DFT results

D019 InTi3 (space group P63/mmc), -0.5% [1-100] uniaxial strain
functional: GGA-PBEsol
atomic volume: 17 Å³ per atom

BeZnO2 (space group I-42d)
functional: r²SCAN
atomic volume: 9 Å³ per atom

cubic perovskite ZrPbO3
functional: r²SCAN
atomic volume: 14 Å³ per atom
experiment: ZrPbO3 (Pbam): volume = 14.27 Å³/atom (100 K, diffraction)

Au3Ti (space group Pm-3m)
functional: MACE-MPA-0 (machine-learned potential)
atomic volume: 18 Å³ per atom